Calculated properties

HSE06 gives BeZnSeTe (space group Pmm2) (-1% biaxial strain in the (010) plane) a calculated bandgap energy of 2.2 eV. MEAM (force field) gives Co<sub>3</sub>Ni<sub>4</sub> (space group R3, no. 146) a lowest ω<sub>opt</sub>(Γ) (< 0 if imaginary) of 189.6 cm⁻¹. HSE12 gives FePdSb (space group P4/nmm, no. 129) (moments alternating up-down-up-down) a calculated bandgap energy of 0.0 eV. vdW-DF-cx predicts that PbGeSi<sub>4</sub>N<sub>8</sub> (space group I-4, no. 82) has a calculated bandgap energy of 1.6 eV. B1WC gives Al4SiC4 (space group P63mc) (at 3 GPa) a calculated direct band gap of 2.777 eV. In experiments on Al4SiC4 (hexagonal wurtzite-type Al4SiC4, P63mc) at ambient pressure, the smallest direct gap is 3.2 eV (phase modulated spectroscopic ellipsometry). HSE06 predicts that MgHg<sub>3</sub>S<sub>4</sub> (space group R3m, no. 160) (+2% [1-100] uniaxial strain) has a mean atomic volume of 25 Å3/atom. r²SCAN+D3(BJ) predicts that C<sub>14</sub>H<sub>16</sub>Cl<sub>2</sub>N<sub>2</sub>O<sub>6</sub> (space group P-1, no. 2) (at p = 2 GPa) has a mean atomic volume of 8 Å3/atom. In experiments on C14H16Cl2N2O6 (P-1) at ambient pressure, the volume is 9.91 Å³/atom (180 K, diffraction). GW (G₀W₀@HSE06) gives Hf<sub>2</sub>S<sub>3</sub>Se (space group Cm, no. 8) a calculated bandgap energy of 2.5 eV. PBEsol predicts that Y<sub>4</sub>PtGa<sub>3</sub> (space group Imm2, no. 44) (at p = 2 GPa) has a DOS within ~0.2 eV of E<sub>F</sub> of 0.751 states/eV per atom. r²SCAN predicts that CdLaPd<sub>2</sub> (space group R-3m, no. 166) has a reflectance (589 nm) of 51.74 %, an index of refraction n for 589 nm light of 2.028, a 589 nm extinction coefficient of 2.764, an index of refraction n for 193 nm light of 1.121 and a 193 nm extinction coefficient of 1.955. SevenNet-l3i5 (machine-learned potential) predicts that SrNiGa2 (space group Cmcm) has a lowest ω<sub>opt</sub>(Γ) (< 0 if imaginary) of 41.99 cm⁻¹. HSE12s predicts that Hf5Zn4Al (space group P4/mmm) has a calculated bandgap energy of 0.0 eV. MACE-MPA-0 (machine-learned potential) predicts that RuIr<sub>8</sub> (space group I4/mmm, no. 139) (-3% [100] uniaxial strain) has an E<sub>strain</sub> of 27.84 meV per atom and a uniaxial stress σ (positive in tension) of -21.51 GPa. evGW0@r²SCAN gives Ba<sub>3</sub>HfSnO<sub>7</sub> (space group I4mm, no. 107) a calculated direct band gap of 5.152 eV. SevenNet-l3i5 (machine-learned potential) predicts that CsScS<sub>2</sub> (space group P6<sub>3</sub>/mmc, no. 194) has a lowest ω<sub>opt</sub>(Γ) (< 0 if imaginary) of 43.51 cm⁻¹. HSE06 predicts that BaBiPO<sub>6</sub> (space group P312, no. 149) has an electron band mass of 0.52 m_e. r²SCAN predicts that SbTeO (space group I4/mmm, no. 139) has a crystallographic density D<sub>x</sub> of 6.649 g/cm3, a mean nearest-neighbour (NN) spacing of 2.454 Å, a unit cell dimension a of 3.963 Å, a cell parameter along the c axis of 16.88 Å and an average distance from the Te site to the atoms in its nearest-neighbour shell of 2.742 Å. PBEsol gives In<sub>4</sub>Bi (space group P-3m1, no. 164) (+1.2% [0001]/[11-20] shear strain) a DOS within ~0.2 eV of E<sub>F</sub> of 0.421 states/eV per atom, an E<sub>strain</sub> of 0.162 meV per atom and a shear stress τ of 0.152 GPa. r²SCAN gives Hf<sub>3</sub>IrPdIn<sub>3</sub> (space group P-6, no. 174) an E<sub>form</sub> of -0.6 eV atom⁻¹. GW (G₀W₀@r²SCAN) predicts that Y2InGaAl3Sb7 (space group Cm) (remark: doubtful) has a calculated direct band gap of 0.530 eV. LDA (VWN) predicts that KFeO<sub>3</sub> (space group Pm-3m, no. 221) has a net magnetic moment μ of 0.8 μB per atom. SCAN+rVV10 predicts that ThTeF<sub>2</sub> (space group Pmmn, no. 59) has a strong-absorption onset (α = 10 μm⁻¹) of 1.964 eV, a reflectance (589 nm) of 28.75 %, an index of refraction n for 589 nm light of 3.179, a 589 nm extinction coefficient of 0.618, an index of refraction n for 193 nm light of 1.703 and a 193 nm extinction coefficient of 1.768. HSEsol predicts that MnCrB<sub>8</sub> (space group P2/m, no. 10) has a net magnetic moment μ of 0.1 μB per atom. PBEsol gives monoclinic gadolinium niobate ((001) plane strained biaxially by +2%) a net magnetic moment μ of 1.2 μB per atom.